compound & symmetry & measured & method & remark & V/N [Å³ per atom] \\
\hline
Al$_4$GaN$_3$As$_2$ & P1 & - & HSE06 & - & 14.5 \\
Zr$_2$PtPdAlGa & Amm2 & - & PET-OMAD-S (machine-learned potential) & - & 16.7 \\
ordered CaPdAl$_2$Si$_{0.5}$Ge$_{0.5}$ & Amm2 & - & PET-MAD-S 1.6 (machine-learned potential) & - & 18.8 \\
ordered Cd$_{0.125}$Hg$_{0.375}$Mg$_{0.5}$S$_{0.25}$Se$_{0.75}$ & Cm & - & GGA-PBEsol & - & 26.6 \\
Al$_3$PAsSb & C222$_1$ & - & MACE-MPA-0 (machine-learned potential) & - & 24.1 \\
Sr$_3$LiAu$_2$Sn$_3$ & R32 & - & PET-OMAD-S (machine-learned potential) & - & 26.2 \\
RuCo$_4$Ni$_2$ & I4mm & - & r²SCAN & doubtful & 11.2 \\
ScNbFeSi$_2$ & C2/m & - & r2SCAN+rVV10 & - & 15.0 \\
Zn6S5Se & C2 & - & Stillinger-Weber (force field) & - & 20.5 \\
YbFe$_2$Ge$_2$ & I4/mmm & - & GGA-PBEsol & - & 15.4 \\
YZnAsO & R-3m & - & GGA-PBEsol & - & 17.0 \\
ordered MgS$_{0.2}$Te$_{0.2}$Se$_{0.6}$ & Cm & - & GGA-PBEsol & - & 26.6 \\
PtS (platinum(II) sulfide) & Fm-3m & PtS (P42/mmc): volume 18.36 Å³/atom (diffraction) & GGA-PBEsol & - & 15.4 \\
ordered ZnSn$_{0.25}$Ge$_{0.75}$N$_2$ & P1 & - & GGA-PBEsol & - & 11.8 \\
ordered Mg$_2$RhSn$_{0.5}$Ge$_{0.5}$ & P-6m2 & - & PET-OMat-S (machine-learned potential) & - & 18.6 \\
Cd$_2$HgO$_3$ & R-3m & - & r2SCAN+rVV10 & - & 14.9 \\